C33, by material and method

CsNiCl3 (P63/mmc): calculated: r2SCAN+U+rVV10 66.4 GPa; PET-OMat-S (machine-learned potential) 48.47 GPa; r2SCAN+rVV10 66.93 GPa; DFT-PBE 48.58 GPa | expt.: 62.5 GPa (295 K, ultrasonic phase comparison); 56.2 GPa (295 K, Brillouin scattering)
hexagonal Mn3Sn (P63/mmc): calculated: DFT (r2SCAN) 150.9 GPa; hybrid DFT (HSE06) 120.8 GPa; DFT-PBEsol 347.3 GPa; MACE-MPA-0 (machine-learned potential) 170.9 GPa | expt.: 165.3 GPa (hexagonal kagome, antiferromagnetic, single crystal, 300 K, resonant ultrasound spectroscopy)
tetragonal CaWO4: calculated: optB88-vdW 131 GPa; DFT-PBEsol 128.7 GPa; hybrid DFT (HSE06) 123 GPa; DFT (r2SCAN) 135.6 GPa; B3LYP 118 GPa; rVV10 132 GPa; PBE0 124 GPa; DFT-PBE 113 GPa | expt.: 125 GPa (scheelite, single crystal, 298 K)
6H-SiC (P63mc): calculated: PET-OMat-S (machine-learned potential) 531.5 GPa; DFT-PBE 532 GPa; hybrid DFT (HSE06) 579.1 GPa; revPBE 530.8 GPa; GFN1-xTB (tight binding) 450.3 GPa; DFT-PBEsol 545.4 GPa; DFT (r2SCAN) 575.5 GPa; PET-OMAD-S (machine-learned potential) 524.1 GPa | expt.: 564 GPa (6H, 70 to 300 K); 550 GPa (6H)
wurtzite CdS (P63mc): calculated: PBE0 93.9 GPa; hybrid DFT (HSE06) 92.9 GPa; PBEsol+D3(BJ) 99.96 GPa; DFT (LDA) 103 GPa; DFT-PBE 86.07 GPa; BEEF-vdW 82 GPa; PBE+D3(BJ) 89.43 GPa; DFT (r2SCAN) 92.7 GPa | expt.: 93.61 GPa (hexagonal, single crystal, 298 K); 93.7 GPa (300 K); 93.9 GPa (hexagonal (6mm), single crystal)
LuNi2B2C (I4/mmm): calculated: vdW-DF3-opt2 315 GPa; DFT (LDA) 347 GPa; PBE0 277 GPa; DFT-PBE 310 GPa; optB88-vdW 306 GPa; AM05 327 GPa; DFT-PBEsol 325.1 GPa; DFT (r2SCAN) 337 GPa | expt.: 306.8 GPa (77 K, ultrasonic phase method)
HoNi2B2C (I4/mmm): calculated: DFT (r2SCAN) 289 GPa | expt.: 282 GPa (77 K, ultrasonic phase method); 282.9 GPa (77 K, sound velocity)
huntite-type YAl3(BO3)4: calculated: BEEF-vdW 251 GPa; SCAN 279 GPa; BLYP 247 GPa; DFT (r2SCAN) 275 GPa; DFT-PBEsol 258 GPa; vdW-DF3-opt2 260 GPa; r2SCANh 281 GPa; MS2 269 GPa | expt.: 270.9 GPa (295 K, ultrasonic pulse-echo)
rutile TiO2: calculated: BLYP 447.5 GPa; PBE0 543 GPa; DFT-PBE 472.1 GPa; HSEsol 561 GPa; hybrid DFT (HSE06) 541 GPa; HSE06+D3 555 GPa; DFT (r2SCAN) 516.9 GPa; DFT (LDA) 522.3 GPa | expt.: 469.9 GPa (rutile, single crystal)
AlB2-type ZrB2: calculated: hybrid DFT (HSE06) 468.9 GPa; vdW-DF3-opt2 439 GPa; PBE0 475 GPa; DFT (LDA) 470.9 GPa; SCAN 436 GPa; DFT (r2SCAN) 441 GPa; DFT-PBE 431 GPa; vdW-DF-cx 440 GPa | expt.: 436 GPa (single crystal, 300 K, rectangular parallelepiped resonance)
hcp Re (P63/mmc): calculated: BEEF-vdW 661 GPa; DFT-PBE 668 GPa; hybrid DFT (HSE06) 759 GPa; DFT-PBEsol 713 GPa; DFT (LDA) 734 GPa; optB86b-vdW 690 GPa; PBE0 781 GPa; vdW-DF-cx 710 GPa | expt.: 683.5 GPa (hexagonal, single crystal, 298 K); 682.7 GPa (single crystal, 300 K); 683 GPa (hcp); 717 GPa (hexagonal, single crystal, 293 K, ultrasonic)
CsMnBr3 (P63/mmc): calculated: rVV10 42.1 GPa; PBE0 36.5 GPa; r2SCAN+rVV10 46.6 GPa; DFT (r2SCAN) 40.8 GPa; BEEF-vdW 35.1 GPa; DFT-PBEsol 39.6 GPa; DFT-PBE 33.4 GPa; DFT (LDA) 49 GPa | expt.: 39.3 GPa (single crystal, 298 K, ultrasonic phase comparison)